DFT results

N substituting for O (site 5 of 5) in MgZrTiO5 (Cmc21) (10% N) was studied in evGW0@r²SCAN, where its theoretical widest gap near the Fermi level equals 2.565 eV and its theoretical gap between filled and empty levels equals 2.565 eV.

Within HSE06 hybrid DFT, Br substituting for S (site 1 of 4) in CdHgSSe (Cm) (1 in 8) is found to have a theoretical widest gap near the Fermi level of 0.622 eV and a theoretical gap between filled and empty levels of 0.000 eV.

Within SCAN, neutral O at an interstitial site in LuCaNaH6 (P-6, hexagonal) (supercell of 54 atoms) is found to have a theoretical widest gap near the Fermi level of 3.600 eV and a theoretical gap between filled and empty levels of 3.600 eV.

Within DFT-LDA, InCu2TlCl6 (R-3, rhombohedral) (remark: doubtful: the result may have an error that comes from the set-up or the analysis) is found to have a theoretical widest gap near the Fermi level of 0.979 eV.

A neutral Al-on-Mg antisite in MgAl2Se4 (P-42m) (28-atom cell) was studied in TASK (remark: doubtful: the moment doesn't fit the electron count, so bands are partly filled on this k-mesh), where its theoretical widest gap near the Fermi level equals 3.631 eV and its theoretical gap between filled and empty levels equals 0.000 eV.

Na2MnSnSe4 (I-4) was studied in HSE06 hybrid DFT, where its theoretical widest gap near the Fermi level equals 2.160 eV, its theoretical gap between filled and empty levels equals 2.160 eV and its largest spin moment on one atom equals 4.419 μB.

Within HSE06 hybrid DFT, Li substituting for Mg (site 1 of 2) in Mg2HfZrN4 (P2/m) (1 in 8) is found to have a theoretical widest gap near the Fermi level of 2.169 eV and a theoretical gap between filled and empty levels of 0.000 eV.

A neutral S-on-Cd antisite defect (site 4 of 5) in ordered CdS0.6Te0.4 (Cm, monoclinic) (supercell of 30 atoms) was studied in HSE06 hybrid DFT, where its theoretical widest gap near the Fermi level equals 1.531 eV and its theoretical gap between filled and empty levels equals 1.531 eV. When CdS0.6Te0.4 (alloy) is measured, the optical gap is 1.54 eV (film, direct allowed transition, Tauc plot).

An Au dopant on a Nb site (site 1 of 2) in β-bismuth orthoniobate (sublattice concentration 1/4) was studied in DFT (PBEsol), where its theoretical widest gap near the Fermi level equals 0.880 eV and its theoretical gap between filled and empty levels equals 0.674 eV. When BiNbO4 (P-1) is measured, the optical gap is 3.36 eV (at an unstated temperature, by diffuse reflectance, on a polycrystal).

A Te dopant on a Se site (site 4 of 4) in Cd2MgSSe2 (Cm, monoclinic) (sublattice concentration 1/12) was studied in DFT (PBEsol), where its theoretical widest gap near the Fermi level equals 1.101 eV and its theoretical gap between filled and empty levels equals 1.101 eV.

Within HSE06 hybrid DFT, S substituting for O in MgH4O2At2 (C2/m) (1 in 8) is found to have a theoretical widest gap near the Fermi level of 3.523 eV and a theoretical gap between filled and empty levels of 3.523 eV.

Within GW (G₀W₀@r²SCAN), Ta substituting for Zn in ZnTe (P6422) (1 in 12) is found to have a theoretical widest gap near the Fermi level of 0.241 eV and a theoretical gap between filled and empty levels of 0.241 eV. In experiments on undoped ZnTe (cubic, F-43m), the band gap is 2.28 eV (300 K, direct).

As substituting for Te (next to 4 Cd) in PbCd3Se2Te2 (Cm) (1 in 8) was studied in HSE06 hybrid DFT (remark: doubtful: the k-mesh, or the interpolation on it, may be too coarse), where its theoretical widest gap near the Fermi level equals 1.421 eV.

Cu substituting for Be in BeZn2S3 (Imm2) (1 in 5) was studied in HSE06 hybrid DFT, where its theoretical widest gap near the Fermi level equals 2.731 eV, its theoretical gap between filled and empty levels equals 0.994 eV, its net spin moment of the cell equals 1 μB and its largest spin moment on one atom equals 0.528 μB.

AlTlI4 (P2_1/c, monoclinic) was studied in DFT-LDA, where its theoretical widest gap near the Fermi level equals 3.280 eV and its theoretical gap between filled and empty levels equals 3.280 eV.

A neutral Se vacancy in Cu2CdSnS3Se (Cm) (32-atom cell) was studied in HSE06 hybrid DFT, where its theoretical widest gap near the Fermi level equals 1.206 eV and its theoretical gap between filled and empty levels equals 1.206 eV.

A Ga dopant on an In site (site 2 of 4) in In7P5As2 (I-4m2, tetragonal) (sublattice concentration 1/14) was studied in r²SCAN0, where its theoretical widest gap near the Fermi level equals 2.046 eV and its theoretical gap between filled and empty levels equals 2.046 eV.

Within mBEEF, ferroelectric LN (R3c, rhombohedral) is found to have a theoretical widest gap near the Fermi level of 3.960 eV and a theoretical gap between filled and empty levels of 3.960 eV. When it is measured, the optical gap is 3.72 eV (single crystal, nominally pure, congruent composition (Li-deficient), optical transmission edge).

A neutral Mg-on-Zn antisite in MgZnS2 (I-42d) (32-atom cell) was studied in evGW0@r²SCAN, where its theoretical widest gap near the Fermi level equals 4.515 eV and its theoretical gap between filled and empty levels equals 4.515 eV.

Within DSH, a Hg dopant on a Cd site in Zn3CdSTe3 (Pm, monoclinic) (sublattice concentration 1/4) is found to have a theoretical widest gap near the Fermi level of 1.904 eV and a theoretical gap between filled and empty levels of 1.904 eV.

Within HSE06 hybrid DFT, Cl substituting for Se (site 2 of 2) in Zn4SSeTe2 (R3m) (1 in 6) is found to have a theoretical widest gap near the Fermi level of 0.892 eV and a theoretical gap between filled and empty levels of 0.000 eV.

Within DFT-LDA, a neutral missing S atom in CuKS (P6_3/mmc, hexagonal) (supercell of 24 atoms) is found to have a theoretical widest gap near the Fermi level of 0.831 eV and a theoretical gap between filled and empty levels of 0.831 eV.

Within HSE06 hybrid DFT, Ba2CaCr2O6 (I4/mmm) is found to have a theoretical widest gap near the Fermi level of 1.683 eV, a theoretical gap between filled and empty levels of 1.683 eV and a largest spin moment on one atom of 2.496 μB.

LuLiRb2Cl6 (Fm-3m, cubic) was studied in RS-DDH, where its theoretical widest gap near the Fermi level equals 8.384 eV and its theoretical gap between filled and empty levels equals 8.384 eV.